compound, symmetry, experiment, theory, bulk elastic modulus [GPa]
Ti6Sn2O, "P-3m1, No. 164", -, r²SCAN, 132
C5H10N3O4P, "P-1, No. 2", -, r2SCAN+rVV10, 19
NbV6W, "Amm2, No. 38", -, r²SCAN, 176
NpAsS, "P2_1/m, No. 11", -, r²SCAN, 76
K2MoO4, "C2/m, No. 12", -, r²SCAN, 33
YCBr, C2/m, -, r2SCAN+rVV10, 34
Gd5V2O12, "C2, No. 5", -, r2SCAN+U, 154
orthorhombic Sb2Se3, -, "bulk modulus 30 GPa (powder, pressure-volume equation of state)", r2SCAN+rVV10, 21
1T-TaS2, P-3m1, -, r2SCAN+rVV10, 49
corundum-type Mg4Nb2O9, -, -, r²SCAN, 160
perovskite SrHfS3, -, -, r²SCAN, 59
Ca2PtZn2, "C2/c, No. 15", -, r²SCAN, 51